## PO2Cl3 [P21]
r²SCAN+D4 results
volume: 22.5 Å³ per atom

## L12 Al₃Sc [Pm3̄m]
PBE results
volume: 17.3 Å³ per atom

## HfPtAl [Pnma]
PBE results
volume: 17.7 Å³ per atom

## Cu₂S₄TaTl [Ama2]
r2SCAN results
volume: 23.5 Å³ per atom
experiment: volume 23.07 Å³/atom (diffraction)

## Cl₄GaI₃Tc [P2₁/m]
r²SCAN+rVV10 results
volume: 30.3 Å³ per atom

## BiF₆Lu [P6̄]
HSE06 results
volume: 14.1 Å³ per atom

## CdCsSb [P4/nmm]
r²SCAN+rVV10 results
volume: 35.8 Å³ per atom

## BaF₆Sn [R3̄]
PBE results
volume: 15.8 Å³ per atom

## La₂LiO₆V [P2₁/c]
r2SCAN results
volume: 11.7 Å³ per atom

## Br₉Nb₂S₄Tl₅ [Immm]
r²SCAN+rVV10 results
volume: 28.6 Å³ per atom

## LaAu2Al2 [P4/nmm]
r2SCAN results
volume: 20.8 Å³ per atom

## LuO₄Tl₂Y [P3m1]
r²SCAN+rVV10 results
volume: 16.8 Å³ per atom

## O₆Pb₂TiZr [P4mm]
HSE06 results
volume: 13.8 Å³ per atom

## BiF₄Li [I4₁/a]
r2SCAN results
volume: 13.0 Å³ per atom
experiment: volume 13.25 Å³/atom (diffraction)

## C₅Sc₂VW₂ [P6̄m2]
r2SCAN results
volume: 10.7 Å³ per atom

## K₃Se₄Ta [I4̄3m]
HSE06 results
volume: 33.2 Å³ per atom